Simulation summary

r²SCAN gives Hf2W3Re in P63/mmc an E_form of -0.2 eV atom⁻¹.
HSE06 gives Tl2HfF6 in P-62m, hexagonal a computed band gap of 3.9 eV.
r²SCAN gives Li2BaW2O8 in P321, trigonal a crystal density of 4.76 g/cc, a decomposition energy (negative if stable) of 46 meV per atom and an E_coh per atom of 5.96 eV atom⁻¹.
PBE gives Sb5As3O12 in P1 an E_form of -1.3 eV atom⁻¹.
HSEsol gives LiNbI2Br4 in P1 a computed band gap of 1.7 eV.
r²SCAN predicts that MgTa2S4 in Pmma has a net magnetization of 0.0 Bohr magnetons per atom.
r²SCAN gives LuPt4Al in I4/mmm, tetragonal a crystal density of 17.11 g/cc, an E_coh per atom of 6.26 eV atom⁻¹ and a total density of states (TDOS) at EF of 0.244 per eV per atom.
r²SCAN+rVV10 predicts that paraelectric tin thiohypodiphosphate has a crystal density of 3.27 g/cc and an E_coh per atom of 3.62 eV atom⁻¹. In experiments on Sn2P2S6 (monoclinic, second modification), the density is 3.56 g/cm³.
HSE06 gives RbAuS2 in P4/mbm a computed band gap of 2.1 eV.
rev-vdW-DF2 predicts that ZnIn2Te4 in I-4 has a net magnetization of 0.0 Bohr magnetons per atom.
r²SCAN+rVV10 gives FeRuF6 in P321 an E_form of -2.2 eV atom⁻¹.
r²SCAN predicts that BaCdSb2 in I4/mmm, tetragonal (spin polarization neglected) has a shear modulus μ of 25 GPa and a modulus of elasticity in tension of 62 GPa.
HSE06+D3 predicts that Bi2SeSF2 in P4/nmm, tetragonal has a net magnetization of 0.0 Bohr magnetons per atom.
r²SCAN gives Li7NiN2 in R-3m, rhombohedral a site magnetic moment (max.) of 0.66 μB, a spontaneous magnetization of 0.00 T, an abs(P(EF)) of 0.0 % and a lowest energy among non-FM spin configurations, referenced to FM of -26 meV per magnetic atom.
r²SCAN gives GdGaAl in P-6m2 a shear modulus μ of 54 GPa and a modulus of elasticity in tension of 129 GPa.
r²SCAN+U gives Ba3Fe4MoO12 in C2, monoclinic a crystal density of 4.59 g/cc and a decomposition energy (negative if stable) of 23 meV per atom.
a learned potential, harmonic, on a structure that the potential relaxed and DFT didn't predicts that calcium ferrite in Fd-3m, cubic has a lowest Γ-point optical phonon frequency from a machine-learned potential (negative if imaginary) of 144 cm-1, a MLIP highest zone-center phonon frequency without the non-analytical correction of 677 cm-1, a MLIP-predicted frequency of the softest cell-doubling mode (negative for an unstable mode) of 72 cm-1, an imaginary soft-mode frequency from an ML potential (most negative value, 0 if none) of 0 cm-1, a MLIP maximum phonon frequency of 677 cm-1 and a mean phonon frequency ⟨ω⟩ (MLIP) of 339 cm-1. As measured, CaFe2O4 (Pnma) has a highest zone-centre phonon of 661 cm⁻¹ (single crystal, 20 K, polarized Raman scattering).
r²SCAN predicts that Zr4CrSi3 in I4/mcm, tetragonal has a site magnetic moment (max.) of 2.76 μB, a spontaneous magnetization of 0.00 T, an abs(P(EF)) of 0.0 % and a lowest energy among non-FM spin configurations, referenced to FM of -229 meV per magnetic atom.
r²SCANh predicts that La2TiO2N2 in I4/mmm has a computed band gap of 1.3 eV.
r²SCAN+rVV10 gives KCoCl3 in Pm-3m a crystal density of 3.00 g/cc and an E_coh per atom of 3.48 eV atom⁻¹.
r²SCAN+D4 gives Au3AsI in R-3m, rhombohedral a net magnetization of 0.0 Bohr magnetons per atom.
r²SCAN predicts that tantalum pentoxide in P6/mmm, hexagonal has a net magnetization of 0.0 Bohr magnetons per atom.
HSE06 gives scandium oxysulfide in P63/mmc, hexagonal a computed minimum vertical gap between the valence and conduction bands of 3.78 eV.
r²SCAN+U predicts that LiCdCoF6 in C2/c, monoclinic has a site magnetic moment (max.) of 3.15 μB, a spontaneous magnetization of 0.00 T and a lowest energy among non-FM spin configurations, referenced to FM of -2 meV per magnetic atom.